First-principles data

ZrNbAg6 (space group Amm2); PET-MAD-S 1.6 (machine-learned potential) (remark: without LO-TO splitting); ω_max(Γ) 210 cm^-1
MgGeO3 (space group P21/m), +1.5% uniaxial strain along [010]; vdW-DF-cx; computed smallest valence-to-conduction band gap at the same k-point 3.329 eV [experimental value: unstrained MgGeO3 (Pbca): optical gap 5.68 eV (polycrystal, 295 K, diffuse reflectance)]
Nb2Zr3C4 (space group C2/m, #12), at the lattice parameters of Ti3Nb2C4; MS-B86bl; mean density of states in a window of roughly ±0.2 eV centred on EF 0.298 states/eV per atom
Y2SbTe (space group Fd-3m); SCAN+rVV10 (remark: doubtful: it includes the strain energy of another functional's geometry); enthalpy of formation -1.4 eV/atom
ordered Ge1.25Si1.75C (space group Pm, #6); PBEsol; mean density of states in a window of roughly ±0.4 eV centred on EF 0.115 states/eV per atom
chalcopyrite cadmium silicon arsenide; MS1; computed smallest valence-to-conduction band gap at the same k-point 1.086 eV [experimental value: band gap 1.55 eV (chalcopyrite, at Γ)]
Cd2Pb4Se3Te3 (space group Cm, #8); PBEsol; mean atomic volume 29 Å³ per atom
WK4O5 (space group I4, #79), biaxially strained by -1% in the (110) plane; PBEsol; me* 0.74 m_0
Ti2Zr2S7Se (space group P3m1), on the lattice of Hf2Zr2S7Se; HSE06+D3(BJ); computed smallest valence-to-conduction band gap at the same k-point 0.901 eV; median optical transition energy 3.903 eV
PbSnBe2P4 (space group I-4, #82); PBEsol (remark: doubtful: the gap is so narrow that the bands may be crossed or inverted); computed smallest valence-to-conduction band gap at the same k-point 0.410 eV
Pb5Ba (space group P6/mmm, #191); HSE06; mean density of states in a window of roughly ±0.2 eV centred on EF 0.392 states/eV per atom
Sc2HfNiCu2Al3 (space group Amm2); r2SCAN; a-axis lattice constant 3.660 Å; unit-cell parameter b 11.74 Å; lattice constant c 6.752 Å; density ρ 6.123 g/cm³; mean distance to the closest neighbouring atom 2.584 Å; minimum first-shell coordination distance d_min of Ni 2.450 Å
MnPtY (space group Pmma, #51); PBEsol (remark: not the ground state); B0 115 GPa
monoclinic Cr3Te4; BEEF-vdW; mean density of states in a window of roughly ±0.2 eV centred on EF 0.386 states/eV per atom; spin polarization near the Fermi level 53.36 %; maximum spin magnetic moment on a single atom 3.324 μ_B [experimental value: ordered moment 2.68 μB (monoclinic, single crystal, for Cr, 3 K, field-dependent magnetization M(H))]
Ni3S2 (space group Cmcm); PBEsol; mean atomic volume 12 Å³ per atom [experimental value: Ni3S2 (R32): volume 13.50 Å³/atom (diffraction)]
Ge2HfSiO8 (space group Pmmm, #47), at the lattice parameters of Ge2TiSiO8; PBEsol; B0 310 GPa